TiNiB (space group P$\bar{3}$m1)
functional: MACE-MPA-0 (machine-learned potential)
remark: without LO-TO splitting
top optical phonon: 892 cm⁻¹

Na$_2$LuScTe$_4$ (space group P2/m)
functional: HSE
energy of formation: -1.4 eV per atom

Tl8Al (space group I4/mmm), on the lattice of In8Al
functional: r²SCAN
density of states within about 0.2 eV of the Fermi level: 0.406 states/eV per atom

KZnBi (space group P4/nmm)
functional: optB88-vdW
elastic constant C44: 7.35 GPa
Poisson's ratio (Hill average): 0.306
longitudinal speed of sound in a polycrystal: 2.521 km/s
transverse speed of sound in a polycrystal: 1.333 km/s
elastic Debye temperature: 140.1 K

Ni2InCuSn4 (space group P-3m1), on the lattice of Ni2PdCuSn4
functional: LAK
density of states within about 0.2 eV of the Fermi level: 0.356 states/eV per atom

BaVCl$_6$ (space group R$\bar{3}$)
functional: GAM
energy of formation: -1.5 eV per atom

C$_4$H$_5$NO$_4$S (space group P$\bar{1}$), -1% biaxial strain in the (100) plane
functional: HISS
calculated band gap: 5.4 eV

ordered Zn$_{0.75}$Mg$_{0.25}$S (space group Cmmm)
functional: PBE0
calculated band gap: 1.5 eV
observed: Zn0.75Mg0.25S (alloy, P63mc): band gap = 3.95 eV (film, 300 K, optical transmission)

GdCuSTe (space group R$\bar{3}$m)
functional: GGA-PBEsol
net moment: 1.8 μB per atom

silicon (Si) (space group C2/m), +3.6% biaxial strain in the (010) plane
functional: HSE
calculated band gap: 1.3 eV
observed: unstrained Si (adamantine, Fd-3m): band gap = 1.12 eV (300 K)

Y$_2$TaP$_3$O (space group Immm)
functional: GGA-PBEsol
elastic Debye temperature: 360.9 K

Li$_3$CuF$_6$ (space group R3)
functional: SevenNet-0 (machine-learned potential)
lowest optical phonon at the zone centre (negative if imaginary): 129.0 cm⁻¹

PdCu2Zn2 (space group R-3m)
functional: r²SCAN+D3(BJ)
density of states within about 0.2 eV of the Fermi level: 0.221 states/eV per atom

Mg2HfGa (space group P4/mmm)
functional: SCAN+rVV10
energy of formation: -0.2 eV per atom

RhPt$_5$Al$_4$ (space group P4/mmm)
functional: MACE-MPA-0 (machine-learned potential)
volume: 15 Å³ per atom

Pd$_2$CuIn (space group P4/mmm), +2% biaxial strain in the (110) plane, other dimensions held
functional: r²SCAN+SOC
density of states within about 0.2 eV of the Fermi level: 0.220 states/eV per atom

Zr$_5$Tl (space group Cmmm), +2.4% biaxial strain in the (010) plane
functional: GGA-PBEsol
density of states within about 0.2 eV of the Fermi level: 1.181 states/eV per atom
energy relative to the unstrained cell: 7.483 meV/atom
mean in-plane stress, positive in tension: 2.120 GPa

Ti$_3$Pt$_4$Bi$_4$ (space group I$\bar{4}$2m)
functional: PET-OMAD-S (machine-learned potential)
shear modulus (Hill average): 35.01 GPa
Young's modulus (Hill average): 94.97 GPa
elastic constant C11: 149.9 GPa
elastic constant C12: 93.48 GPa
elastic constant C13: 92.85 GPa
elastic constant C33: 136.3 GPa

Ba₂UP₂O₁₀ (space group C2/m)
functional: HSE
energy of formation: -3.0 eV per atom

NaLiTiF$_6$ (space group P312)
functional: LDA
volume: 11 Å³ per atom

PtNi6Au (space group P4/mmm)
functional: GGA-PBEsol
density of states within about 0.2 eV of the Fermi level: 1.596 states/eV per atom
spin polarisation near the Fermi level: -72.33 %
largest spin moment on one atom: 0.618 μB
magnetocrystalline anisotropy (positive for an easy axis): -0.078 meV/atom
magnetocrystalline anisotropy per volume (positive for an easy axis): -1.053 MJ/m³
orbital moment of the most magnetic element: 0.020 μB

Pb$_5$Sn$_3$ (space group P4/mmm)
functional: PET-OMat-S (machine-learned potential)
shear modulus (Hill average): 7.29 GPa
Young's modulus (Hill average): 20.54 GPa
elastic constant C11: 46.27 GPa
elastic constant C12: 36.06 GPa
elastic constant C13: 30.12 GPa
elastic constant C33: 53.64 GPa

Cd$_5$ZnS$_2$Te$_4$ (space group P3m1)
functional: GGA-PBEsol
shear modulus (Hill average): 15.79 GPa
Young's modulus (Hill average): 42.64 GPa
elastic constant C11: 71.99 GPa
elastic constant C12: 35.09 GPa
elastic constant C13: 32.68 GPa
elastic constant C33: 81.88 GPa

CuGeP$_2$ (space group Pmm2)
functional: SevenNet-0 (machine-learned potential)
energy relative to the I-42d order: -4.339 meV/atom

ordered Cs$_{0.5}$K$_{1.5}$S (space group P$\bar{4}$m2)
functional: vdW-DF-C09
lowest optical phonon at the zone centre (negative if imaginary): 58.62 cm⁻¹

TaW5Mo (space group Fmm2)
functional: GGA-PBEsol
remark: without LO-TO splitting
top optical phonon: 244 cm⁻¹

In$_2$SbAsS$_6$Se$_2$ (space group P1)
functional: LDA
remark: doubtful: it includes the strain energy of another functional's geometry
energy of formation: -0.2 eV per atom

Pb$_5$S$_2$SeTe$_2$ (space group I4mm)
functional: r²SCAN
remark: doubtful: two programs disagree under PBEsol
mean electron mass: 0.62 electron masses

LaFe$_2$Si (space group P6$_3$/mmc)
functional: GGA-PBEsol
transverse speed of sound in a polycrystal: 2.687 km/s
elastic Debye temperature: 343.1 K

CrCo$_4$Ga$_3$ (space group P4/mmm), at 12 GPa
functional: GGA-PBEsol
lattice constant a: 2.793 Å
lattice constant c: 11.10 Å
density: 9.531 g/cm³
mean distance to the nearest neighbour: 2.406 Å
shortest distance from Cr to its first shell of neighbours: 2.383 Å
longest distance from Cr to its first shell of neighbours: 2.383 Å

LaAuCu$_2$ (space group Cmcm)
functional: BLYP
energy of formation: -0.4 eV per atom

LaPb$_2$ (space group Cmmm)
functional: SevenNet-l3i5 (machine-learned potential)
remark: doubtful: it relaxed to a cell whose proportions differ from the given one's by over 8%
bulk modulus: 48 GPa